{"formula": "SnCdO3", "sg": "R32, rhombohedral", "measured": "SnCdO3 (Pnma): optical gap = 3.0 eV (at an unstated temperature)", "xc": "HSE06@PBE", "calculated direct band gap [eV]": 2.136}
{"formula": "AlGa3N4", "sg": "P-43m, cubic", "case": "under biaxial strain of +1.6% in the (001) plane", "measured": "Al0.25Ga0.75N (alloy): optical gap = 4.2 eV (film, nanostructure, 10 K, approximate absorption edge, waveguide layer in GaN quantum dot heterostructure, photoluminescence excitation)", "xc": "GLLB-SC", "calculated band gap [eV]": 3.6}
{"formula": "alpha-MnTe", "case": "(0001) in-plane biaxial strain of +2.4%, no out-of-plane cell relaxation", "measured": "unstrained MnTe (NiAs type, P63/mmc): ordered moment = 5 μB (for Mn)", "xc": "DFT (PBE)", "largest local spin magnetic moment μ_spin [μ_B]": 4.064, "mean in-plane stress σ∥ (positive = tensile) [GPa]": 2.357}
{"formula": "PbZrSi2O8", "sg": "Imm2, orthorhombic", "case": "at a pressure of 5 GPa", "xc": "DFT (PBEsol)", "calculated direct band gap [eV]": 1.450}
{"formula": "PbSi5C6", "sg": "P3m1, trigonal", "xc": "HSE06@PBE", "calculated band gap [eV]": 0.9}
{"formula": "MoVTi2N4", "sg": "Cm, monoclinic", "case": "under biaxial strain of +1.2% in the (010) plane", "xc": "GFN1-xTB (tight binding)", "atomic volume [A^3/atom]": 9}
{"formula": "monoclinic HfO2", "sg": "P21/c, monoclinic", "case": "at a pressure of 3 GPa", "measured": "HfO2 (monoclinic, P21/c): refractive index = 1.88 (film, at 630 nm, sputtered 120 min, 410 nm thick, spectrophotometry); HfO2 (phase not stated) at ambient pressure: electronic permittivity = 4 (from refractive index squared)", "xc": "DFT (PBEsol)", "lowest q = 0 optical phonon frequency ν_opt (minus sign if imaginary) [cm^-1]": 133.2, "orientationally averaged electronic relative permittivity εr,∞": 4.915, "long-wavelength refractive index n∞ averaged over polarisation directions": 2.217}
{"formula": "Al4TeSe2S", "case": "2D sheet", "xc": "hybrid DFT (HSE06)", "calculated band gap [eV]": 2.3}
{"formula": "ScRbO2", "sg": "P63/mmc, hexagonal", "case": "(0001) in-plane biaxial strain of -4.5%, no out-of-plane cell relaxation", "xc": "DFT (r2SCAN)", "harmonic average of the effective mass of holes over crystal directions [m₀]": 1.267, "elastic strain energy [meV per atom]": 60.58, "mean in-plane stress σ∥ (positive = tensile) [GPa]": -16.29}
{"formula": "rock-salt MgS", "sg": "Fm-3m, cubic", "case": "under uniaxial strain of -0.5% in the [001] direction", "measured": "unstrained MgS (rock salt, Fm-3m): static permittivity = 11", "xc": "DFT (PBEsol)", "static k value": 14}
{"formula": "Nb2O2F3", "sg": "C2/c", "case": "+2% biaxial strain in the (001) plane", "measured": "unstrained Nb2O2F3 (C2/c): volume = 12.79 Å³/atom (296 K, diffraction)", "xc": "DFT (PBE)", "atomic volume [A^3/atom]": 13}
{"formula": "Ti2Hf3N5", "sg": "R-3m, rhombohedral", "xc": "DFT (PBEsol)", "lattice parameter a [Å]": 3.107, "lattice parameter c [Å]": 37.86, "density ρ [g/cm3]": 11.04, "⟨dNN⟩ [Å]": 2.184, "minimum first-shell distance around N [Å]": 2.132, "maximum distance from N to its first-shell neighbors [Å]": 2.234}
{"formula": "AlCu2Ag", "sg": "Fm-3m, cubic", "xc": "EAM (force field)", "atomic volume [A^3/atom]": 14}
{"formula": "Al2Ga2As3Sb", "sg": "Pm, monoclinic", "xc": "rSCAN", "remark": "doubtful: it includes the strain energy of another functional's geometry", "E_form [eV/atom]": -0.5}
{"formula": "AgNaCl2", "sg": "P4/mmm, tetragonal", "case": "under biaxial strain of +0.8% in the (110) plane", "xc": "GW (G0W0@PBE)", "calculated direct band gap [eV]": 5.229}
{"formula": "Cr7WN8", "sg": "P3m1, trigonal", "case": "lattice parameters set to WMo7N8 values", "xc": "DFT (PBEsol)", "remark": "doubtful", "⟨dNN⟩ [Å]": 1.994, "mean distance between the chromium site and the 6 closest atoms [Å]": 2.167}
{"formula": "AgAuI2", "sg": "R3m, rhombohedral", "xc": "HSE06@PBE", "calculated band gap [eV]": 1.1}
{"formula": "Ga2PSb", "sg": "P3m1, trigonal", "xc": "AM05", "remark": "doubtful", "density of states within about 0.2 eV of the Fermi energy [states/eV per atom]": 0.044}
{"formula": "Ni4FeLa", "sg": "P-6m2, hexagonal", "case": "under biaxial strain of -1.2% in the (11-20) plane", "xc": "DFT (PBEsol)", "calculated band gap [eV]": 0.0}
{"formula": "CdSeMoO6", "case": "2D sheet, in-plane strain: -1.5%, biaxial", "xc": "rSCAN", "calculated band gap [eV]": 3.8}
{"formula": "V2Al3As3", "sg": "R32, rhombohedral", "xc": "PET-OMat-S (machine-learned potential)", "atomic volume [A^3/atom]": 16}
{"formula": "InAs", "case": "under uniaxial strain of +1% in the [111] direction", "measured": "unstrained InAs (F-43m): volume = 27.79 Å³/atom (diffraction)", "xc": "GFN1-xTB (tight binding)", "atomic volume [A^3/atom]": 28}
{"formula": "MnBi2Te4", "case": "sheet, +1.5% biaxial strain in its plane", "xc": "DFT (PBE)", "magnetic moment [μB per atom]": 0.7}
{"formula": "MgZn2O3", "sg": "Cm", "case": "+2.4% biaxial strain in the (100) plane", "xc": "DFT (r2SCAN)", "CBM effective mass [m₀]": 0.25}